Computed values

Task: estimate the r2SCAN meta-GGA result for AlInScN₃ in P-3m1, no. 164.
Answer: volume per atom 10.7 Å³ per atom

Task: estimate the PBEsol+D3 result for BeZn3Te3S in Cm.
Answer: hole effective mass mh* harmonically averaged over directions 0.253 m0

Q: What does DFT-LDA give for TiAu2In in Fm-3m?
A: The enthalpy of formation is -0.38 eV/atom.

Task: estimate the DFT (PBEsol) result for AlRhRuTa in I-4m2, no. 119.
Answer: calculated electronic band gap 0.00 eV

Q: What does MACE-MPA-0 (machine-learned potential) give for TaNb2V2Mo in Cmmm?
A: The lowest zone-center optical phonon frequency (negative if imaginary) is 46.85 cm^-1.

Task: estimate the SevenNet-l3i5 (machine-learned potential) result for Ga₂Zn₂LaBa in P-3m1, no. 164.
Answer: lowest zone-center optical phonon frequency (negative if imaginary) 46.55 cm^-1

Task: estimate the DFT (PBEsol) result for Co₂LuGe₂ in I4/mmm, no. 139 (ε = +3% along [001], all other strain components zero) (remark: without LO-TO splitting).
Answer: top zone-centre optical mode 308 cm^-1

Q: What does DFT (PBEsol) give for cadmium(II) telluride (under 1 GPa pressure) (remark: without LO-TO splitting)?
A: The top zone-centre optical mode is 147 cm^-1.
Measurements on CdTe (F-43m) at ambient pressure find a highest zone-centre phonon of 141 cm⁻¹ (Raman scattering).

Task: estimate the DFT (PBEsol) result for TaCs₂F₄ in Fmmm, no. 69 (remark: doubtful: it relaxed to a cell whose proportions differ from the given one's by over 8%).
Answer: enthalpy of formation -2.10 eV/atom

Q: What does DFT (PBEsol) give for Zn5SSe4 in R3m?
A: The lowest zone-center optical phonon frequency (negative if imaginary) is 37.89 cm^-1.

Q: What does BEEF-vdW give for Ni₃Ta in Fmmm, no. 69?
A: The density of states within about 0.4 eV of the Fermi energy is 0.469 states/eV per atom.

Q: What does r2SCAN meta-GGA give for PbSrS₂ in R-3m, no. 166 (remark: without LO-TO splitting)?
A: The top zone-centre optical mode is 246 cm^-1.

Q: What does PET-MAD-S 1.6 (machine-learned potential) give for SrMgNF in R3m, no. 160 (remark: doubtful: the cell is unstable against strain in DFT)?
A: The c11 is 123.2 GPa, the c12 is 25.81 GPa, the c13 is -9.49 GPa, the c33 is 13.24 GPa and the c44 is -11.96 GPa.

Task: estimate the DFT (PBEsol) result for MgPo in F-43m (remark: doubtful).
Answer: static dielectric constant κ 9.7

Q: What does SevenNet-0 (machine-learned potential) give for MgBa₃O in Pm-3m, no. 221 ((001) biaxial strain, ε∥ = +2%, ε⊥ = 0)?
A: The ΔE vs. the undeformed cell is 6.375 meV atom⁻¹ and the average in-plane normal stress (+ tensile, − compressive) is 1.332 GPa.

Q: What does r2SCAN meta-GGA give for Zn₂Pb₂Se₃Te in Cm, no. 8 (remark: without LO-TO splitting)?
A: The top zone-centre optical mode is 204 cm^-1.

Q: What does PET-OMat-S (machine-learned potential) give for PtIrLa in P-6m2, no. 187?
A: The G_VRH is 35.82 GPa, the modulus of elasticity (Hill average) is 98.38 GPa, the c11 is 241.8 GPa, the c12 is 168.4 GPa, the c13 is 64.87 GPa and the c33 is 158.8 GPa.

Q: What does rVV10 give for RuHfBr₆ in P-31m, no. 162 (remark: doubtful)?
A: The effective mass of electrons is 1.45 m0.

Q: What does DFT-LDA give for SnHfS₄ in P-3m1, no. 164?
A: The volume per atom is 21.2 Å³ per atom.

Task: estimate the PET-MAD-S 1.6 (machine-learned potential) result for LuY₅N₆ in C2/m, no. 12.
Answer: enthalpy of formation -2.02 eV/atom

Task: estimate the r²SCAN+SOC result for WMoIrAl in Pmmm.
Answer: enthalpy of formation -0.29 eV/atom

Q: What does r2SCAN meta-GGA give for BiGaCd₂O₆ in R3, no. 146?
A: The enthalpy of formation is -1.34 eV/atom.

Task: estimate the WC result for PtNi4 in I4/m (-4.5% uniaxial strain along [110]).
Answer: density of states within about 0.2 eV of the Fermi energy 1.496 states/eV per atom, spin polarisation in the vicinity of the Fermi level -70.94 % and largest single-site spin moment (m_max) 0.683 Bohr magnetons

Q: What does DFT-LDA give for CdSnSe₂ in Pmmn, no. 59 (with the lattice vectors of SnZnSe₂)?
A: The density of states within about 0.2 eV of the Fermi energy is 0.039 states/eV per atom.